DFT results

We ran SevenNet-l3i5 (machine-learned potential) on antifluorite Cu$_2$Se [Fm$\bar{3}$m, No. 225] and found that its volume is 16.3 Å³ per atom. Measurements on Cu2Se (F-43m) find a volume of 16.60 Å³/atom (diffraction).
When monoclinic LuYSi$_2$O$_7$ [C2, No. 5] is calculated with DFT-r2SCAN, the mean distance from the Y site to its 6 nearest neighbours is 2.276 Å.
When Ruddlesden-Popper ZrSr$_2$O$_4$ (-4.5% equibiaxial strain in (001), other strain components zero) is calculated with DFT-r2SCAN (remark: doubtful), the mean electron effective mass is 0.49 electron masses.
We ran DFT (LDA) on trigonal LiBS$_2$ [P3m1, No. 156] and found that its formation energy is -0.66 eV per atom.